Formula	Space group	Functional	Atomic volume [A^3/atom]	experiment
hafnium niobium gallium carbide (HfNb3GaC3)	P3m1	r2SCAN	13	-
thorium rhodium antimonide (ThRhSb)	R3m	r2SCAN	24	-
nickel cobalt oxide (NiCoO2)	R-3m	r2SCAN+U	9	-
trirubidium arsenate	Pnma	r2SCAN+rVV10	20	-
TiMo	I4/mmm	BEEF-vdW	16	-
palladium cadmium lead sulfide (Pd3CdPbS2)	R-3m	r2SCAN	20	-
FeIr	Pm-3m	r2SCAN	13	-
alpha-diplatinum silicide	-	r2SCAN+rVV10	15	volume 15.49 Å³/atom (diffraction)
calcium magnesium antimonide (CaMg2Sb2)	P-3m1	rev-vdW-DF2	28	volume 28.51 Å³/atom (diffraction)
RbClF4	P4/m	r2SCAN	20	-
cesium indium oxide (CsInO2)	Pna21	r2SCAN	21	-
AgHgPS4	Pc	r2SCAN	24	-
calcium bismuth antimonide (Ca3BiSb)	R-3	r2SCAN	38	-
calcium indium antimonide (Ca3InSb3)	Cm	BEEF-vdW	32	-
bromine mononitrate	P21	r2SCAN+D4	17	-
SiBr2	Cmcm	r2SCAN+rVV10	33	SiBr2 (C2/c): volume 34.42 Å³/atom (250 K, diffraction)
Hf3Ta3SiAs2	P-62m	PBEsol	17	-
niobium beryllium boride (Nb3Be2B2)	Immm	r2SCAN	11	-
CsKTa2S6	P1	r2SCAN	29	-
Ba2OS	P4/nmm	rev-vdW-DF2	28	-
cubic rubidium magnesium trifluoride	-	HSE06	14	-
SrTc2P2	I4/mmm	r2SCAN	19	-
LiMg2Ga	Fm-3m	PBE	19	volume 17.72 Å³/atom (diffraction)
Cu3Au-type Pt3Zn	-	r2SCAN	15	volume 14.75 Å³/atom (diffraction)